Simulation summary

| formula | symmetry | system | measured | functional | remark | result |
|---|---|---|---|---|---|---|
| trigonal ordered Hg0.25Cd0.75Se0.75Te0.25 | P3m1, #156 | on the lattice of HgZn3Se3Te | - | PET-OMat-S (machine-learned potential) | without LO-TO splitting | highest zone-center phonon 227 cm⁻¹ |
| monoclinic F2PdS6 | C2/m, #12 | - | - | r2SCAN+rVV10 | - | lowest optical phonon at the zone centre (negative if imaginary) 61.32 cm⁻¹ |
| orthorhombic ordered Ti3Te0.5Se1.5 | Amm2, #38 | - | - | rMS-RPBEl | doubtful: it includes the strain energy of another functional's geometry | energy of mixing from Ti3Te2 and Ti3Se2 in the I4/mmm structure 4.545 meV/atom |
| SiC | Imm2 | - | SiC (3C (zinc blende), F-43m): highest zone-centre phonon = 797.5 cm⁻¹ (292 K, FTIR reflectance) | DFT (r2SCAN) | without LO-TO splitting | highest zone-center phonon 909 cm⁻¹ |
| orthorhombic Al3Sr2 | Fdd2, #43 | - | - | DFT (r2SCAN) | - | density 3.041 g/cm³; mean distance to the nearest neighbour 2.957 Å; lattice constant a 10.53 Å; lattice constant b 16.48 Å; lattice constant c 6.452 Å; mean distance from the Sr site to its 15 nearest neighbours 3.672 Å |
| orthorhombic Li2Se3Si | Imm2, #44 | - | - | DFT (r2SCAN) | - | formation energy -0.99 eV per atom |
| monoclinic CaClI | C2/m, #12 | - | - | rVV10 | - | volume 34.0 Å³ per atom |
| rhombohedral BiMg4P2Rb | R-3m, #166 | - | - | SOGGA | - | hole mass (harmonic mean over directions) 0.187 m_e |
| hexagonal C2HfSi | P6_3mc, #186 | - | - | DFT-PBEsol | without LO-TO splitting | highest zone-center phonon 838 cm⁻¹ |
| tetragonal AgNa2O4P | I-42m, #121 | - | - | B1WC | - | calculated band gap 3.16 eV |
| cubic Te2Zr | Fd-3m, #227 | - | - | MACE-MPA-0 (machine-learned potential) | - | volume 33.1 Å³ per atom |
| tetragonal ordered CdS0.25Se0.5Te0.25 | I-42m, #121 | - | - | DFT-PBEsol | - | bulk modulus 51 GPa |
| rhombohedral CdO6Zn5 | R32, #155 | - | - | OFR2 | - | volume 12.0 Å³ per atom |
| orthorhombic HfN4NbTa2 | Pmm2, #25 | - | - | PET-OMat-S (machine-learned potential) | - | formation energy -1.28 eV per atom |
| rhombohedral ordered Hg0.4Cd0.6S0.8Se0.2 | R3m, #160 | - | - | Stillinger-Weber (force field) | - | volume 25.5 Å³ per atom |
| TaGeAs | P3212 | - | - | OFR2 | - | density of states within about 0.4 eV of the Fermi level 0.429 states/eV per atom; energy of mixing from TaGe2 and TaAs2 in the P6222 structure 7.751 meV/atom |
| rhombohedral Te6TiZr2 | R-3, #148 | - | - | r2SCAN+rVV10 | without LO-TO splitting | highest zone-center phonon 233 cm⁻¹ |
| WNb3C4 | P-6m2 | - | - | HSE12 | - | calculated band gap 0.00 eV |
| tetragonal InO | I4/mmm, #139 | - | - | DFT-PBEsol | - | volume 18.0 Å³ per atom |
| tetragonal ordered CdS0.5Se0.5 | P-4m2, #115 | +4.5% biaxial strain in the (110) plane, other dimensions held | - | hybrid DFT (HSE06) | - | calculated band gap 1.44 eV |
| BaInAlTe4 | P4/nbm | - | - | DFT-PBEsol | without LO-TO splitting | highest zone-center phonon 312 cm⁻¹ |
| trigonal AsB3PSb | P3m1, #156 | at 4 GPa | - | DFT (r2SCAN) | - | lattice constant a 3.409 Å; lattice constant c 8.383 Å; density 5.120 g/cm³; mean distance to the nearest neighbour 2.030 Å; shortest distance from B to its first shell of neighbours 1.911 Å; longest distance from B to its first shell of neighbours 2.259 Å |
| RbGaC2O6 | R-3 | on the lattice of RbAlC2O6 | - | DFT (r2SCAN) | - | calculated smallest direct gap 5.438 eV |
| hexagonal HfZn2 | P6/mmm, #191 | - | - | rSCAN | - | density of states within about 0.2 eV of the Fermi level 0.562 states/eV per atom; mean Fermi velocity 5.057 10⁵ m/s |
| monoclinic BrClH2Na4O2 | Pm, #6 | - | - | DFT (r2SCAN) | - | formation energy -1.66 eV per atom |
| rhombohedral ordered Cd0.4Hg0.4Zn0.2S | R3m, #160 | -0.75% biaxial strain in the (0001) plane | - | PET-OMAD-S (machine-learned potential) | - | volume 23.6 Å³ per atom |
| tetragonal AuIn2Ti | P4/mmm, #123 | - | - | BLYP | - | lowest optical phonon at the zone centre (negative if imaginary) 35.81 cm⁻¹ |
| trigonal Pb3SSeTe | P3m1, #156 | - | - | SOGGA11-X | - | calculated band gap 2.13 eV |
| hexagonal BaCd5 | P6/mmm, #191 | on the lattice of BaAg5 | - | DFT-PBEsol | - | resistivity from phonons at 300 K (in the basal plane) 18.95 μΩ cm; resistivity from phonons at 300 K (along c) 11.43 μΩ cm; electron-phonon coupling constant λ 0.356; electrons' mean free path at 300 K 10.56 nm |
| tetragonal NbRh2Zn | P4/mmm, #123 | - | - | PET-MAD-S 1.6 (machine-learned potential) | - | bulk modulus 196 GPa |
| tetragonal ordered K0.5Rb1.5PtH2 | P-4m2, #115 | -2.4% uniaxial strain along [100], other dimensions held | - | DFT (r2SCAN) | without LO-TO splitting | highest zone-center phonon 2020 cm⁻¹ |
| epsilon-InSe | P-6m2 | +1.5% uniaxial strain along [11-20] | unstrained InSe (P-6m2): highest zone-centre phonon = 226 cm⁻¹ (Raman scattering) | vdW-DF3-opt2 | without LO-TO splitting | highest zone-center phonon 217 cm⁻¹ |